DFT results

Compound; Symmetry; Case; experiment; Functional; Remark; Result
Fe7Ni; Im-3m, #229; -; -; LDA; -; "density of states within about 0.2 eV of the Fermi level 1.157 states/eV per atom; spin polarisation near the Fermi level -13.28 %; largest spin moment on one atom 2.431 μB"
PbCu2O2; I41/amd, #141; -; -; PBE; -; electron effective mass 0.37 electron masses
Eu2Pd7P4; Pmn21, #31; -; -; PBE+U; -; volume 17 Å³ per atom
Al4Se3S; P3m1; -; -; PBE+D3(BJ); -; bulk modulus 31 GPa
GeSe; F-43m; -; -; SCAN; -; density of states within about 0.4 eV of the Fermi level 0.204 states/eV per atom
WMoS4; -; sheet, +1.5% biaxial strain in its plane; -; HSE06@PBE; -; ionization energy 6.0 eV
Ba2Zr7O16; R-3, #148; -; -; PBE; -; calculated band gap 3.9 eV
tantalum(V) chloride; P21/c, #14; -; TaCl5 (C2/m): volume 26.38 Å³/atom (193 K, diffraction); optB88-vdW; -; volume 27 Å³ per atom
2H-carborundum; P63mc, #186; -0.5% uniaxial strain along [0001]; -; Tersoff (force field); -; "energy relative to the unstrained cell 0.442 meV/atom; uniaxial stress, positive in tension -2.813 GPa"
ordered In0.5Al0.5Sb; P3m1, #156; -1.2% biaxial strain in the (0001) plane; -; SevenNet-0 (machine-learned potential); -; volume 33 Å³ per atom
NaLiMg2F6; Amm2, #38; -2% biaxial strain in the (100) plane; -; PET-OMat-S (machine-learned potential); -; volume 11 Å³ per atom
LaFeGa3; P63/mmc; -; -; PBE; -; "lattice constant a 6.340 Å; lattice constant c 5.512 Å"
HfZrSi2O8; P2, #3; -; -; PBEsol+U; doubtful; hole mass (harmonic mean over directions) 1.991 m_e
CdNiO2; P3m1; -; -; PBEsol; -; magnetic moment 0.5 μB per atom
Zn4S3Te; Cm; -1% biaxial strain in the (001) plane; -; PBEsol; -; calculated smallest direct gap 0.794 eV
ordered WSe1.5Te0.5; Pmn21, #31; -; -; PBE+D3(BJ); -; "density 9.625 g/cm³; mean distance to the nearest neighbour 2.568 Å; lattice constant a 3.333 Å; lattice constant b 13.16 Å; lattice constant c 5.760 Å; mean distance from the W site to its 6 nearest neighbours 2.584 Å"